Computed values

## Pb2B5O9Br [No. 34]
r²SCAN results
mean atomic volume: 13 Å^3/atom
expt.: volume 12.66 Å³/atom (293 K, diffraction)

## Co4ZrHfB4 [No. 123]
r²SCAN results
R at λ = 450 nm: 48 %
R at λ = 550 nm: 56 %
R at λ = 633 nm: 61 %
R at λ = 650 nm: 61 %

## AlIr3Hf2 [No. 194]
r²SCAN results
plasma energy: 3.86 eV
r.m.s. Fermi speed: 3.78 ×10⁵ m/s
ρλ: 13.4 ×10⁻¹⁶ Ω m²
minimum unscreened plasma frequency: 3.38 eV
ħω_p (max): 4.68 eV
ρ × λ (best axis): 10.2 ×10⁻¹⁶ Ω m²

## alpha-zinc phosphide [No. 137]
r²SCAN + SOC results
spin-orbit-induced spin splitting in the valence band: 0.00 meV
valence-band spin-splitting coefficient α: 0.00 eV Å
CB spin splitting: 0.00 meV
spin-splitting coefficient α for conduction electrons: 0.00 eV Å

## AlBiBa2S5 [No. 36]
r²SCAN+rVV10 results
mean atomic volume: 27 Å^3/atom

## Au2MgSrSi2 [No. 164]
r²SCAN results
plasma energy: 4.66 eV
r.m.s. Fermi speed: 7.00 ×10⁵ m/s
ρλ: 16.6 ×10⁻¹⁶ Ω m²
minimum unscreened plasma frequency: 3.99 eV
ħω_p (max): 4.96 eV
ρ × λ (best axis): 15.4 ×10⁻¹⁶ Ω m²

## GaNiNb4 [No. 124]
r²SCAN results
modulus of rigidity: 105 GPa
elastic modulus: 264 GPa
Poisson ratio: 0.26
calculated density: 8.46 g/cc
bulk modulus B: 186 GPa
universal anisotropy index (5G_V/GR + KV/KR − 6): 0.06

## HfTl2Te3O12 [No. 166]
r²SCAN results
electron band mass: 0.53 m0